First-principles data

| Compound | Symmetry | System | Theory | Remark | Result | experiment |
|---|---|---|---|---|---|---|
| Sc6Sn2As | P-62m | - | HSE06 | - | theoretical band gap 0.00 eV | - |
| tetragonal PdMn | P4/mmm | P = 12 GPa | OFR2 | not the ground state | average volume per atom 13.6 Å³/atom | PdMn (P4/mmm) at ambient pressure: volume 14.84 Å³/atom (diffraction) |
| trigonal SiBi₄Se₇ | P3̄m1 | - | vdW-DF-C09 | doubtful: it includes the strain energy of another functional's geometry | ΔEf -0.35 eV/atom | - |
| tetragonal NbW₆Ta | P4/mmm | - | PET-OMat-S (machine-learned potential) | - | bulk modulus 266 GPa | - |
| CAl4Cl6O | R3m | - | LDA | - | electron effective mass 0.86 mₑ | - |
| monoclinic V₂Nb₂Si₃ | C2/m | - | r²SCAN | - | ΔEf -0.38 eV/atom | - |
| tetragonal SnMgO₂ | I4mm | - | DD-RSH-CAM | - | theoretical band gap 3.73 eV | - |
| trigonal Pd₂PtFe | P3m1 | parallel spin configuration | GGA-PBEsol | - | a 2.711 Å; cell parameter along the c axis 8.824 Å; density 13.71 g/cm3; average distance from each atom to its closest neighbor 2.623 Å | - |